{"formula": "NaCl-type SrS", "case": "+1.5% biaxial strain in the (111) plane", "xc": "PBEsol", "volume [Å³ per atom]": 27, "measured": "unstrained SrS (Fm-3m): volume = 27.14 Å³/atom (diffraction)"}
{"formula": "antifluorite Be₂B", "sg": "Fm-3m", "xc": "PBE", "theoretical band gap [eV]": 0.0}
{"formula": "GaBPSb", "sg": "P3m1", "case": "+2% biaxial strain in the (0001) plane", "xc": "PBEsol", "remark": "without LO-TO splitting", "highest zone-center phonon frequency [cm⁻¹]": 656}
{"formula": "WMoCSi", "sg": "Pmm2", "xc": "SevenNet-0 (machine-learned potential)", "remark": "doubtful: it relaxed to a cell whose proportions differ from the given one's by over 8%", "shear modulus (Hill average) [GPa]": 60.03, "Young's modulus (Hill average) [GPa]": 166.3, "Poisson's ratio (Hill average)": 0.385, "longitudinal speed of sound in a polycrystal [km/s]": 5.658, "transverse speed of sound in a polycrystal [km/s]": 2.444, "elastic Debye temperature [K]": 347.7}